Calculated properties

Formula, Symmetry, System, Theory, Cell volume per atom [Å3/atom], measured
cadmium chloride CdCl2, "R-3m, No. 166", -, DFT (LDA), 23, volume 24.94 Å³/atom (diffraction)
niobium platinum sulfide NbPtS4, "P2/m, No. 10", at 1 GPa, GFN1-xTB (tight binding), 16, -
HfZr3CN3, "Amm2, No. 38", -2.4% uniaxial strain along [001], PET-OMat-S (machine-learned potential), 12, -
gold bismuth tin oxide AuBiSn2O6, "Pmm2, No. 25", -, PET-MAD-S 1.6 (machine-learned potential), 14, -
ordered Hf0.5Zr0.5O2, "I41/a, No. 88", -, DFT (PBEsol), 11, -
delta-Al3Ni2, "P-3m1, No. 164", -, DFT (PBE), 14, -
titanium sulfide Ti3S2, "R32, No. 155", -, DFT (LDA), 16, -
ordered Ge0.75Si0.25O2, "P2/m, No. 10", -, SevenNet-l3i5 (machine-learned potential), 9, -
AlBP2, R3m, -, DFT (PBEsol), 16, -
HfSi2N4, "R3m, No. 160", -, DFT (PBEsol), 10, -
Sr2AsH, P4/mmm, -2% biaxial strain in the (001) plane, DFT (PBE), 26, -
half-Heusler PtMnSb, -, -, DFT (PBEsol), 19, volume 19.86 Å³/atom (diffraction)
zirconium niobium oxide ZrNbO4, "P-4m2, No. 115", -1.5% biaxial strain in the (001) plane, PET-MAD-S 1.6 (machine-learned potential), 11, -
Hf4C3Si, "P63/mmc, No. 194", -, PET-MAD-S 1.6 (machine-learned potential), 14, -
B1 VC, -, +1% biaxial strain in the (001) plane, GFN1-xTB (tight binding), 9, unstrained VC (Fm-3m): volume 9.14 Å³/atom (diffraction)
Pb2SbNbO6, "P4/mmm, No. 123", -, WC, 14, -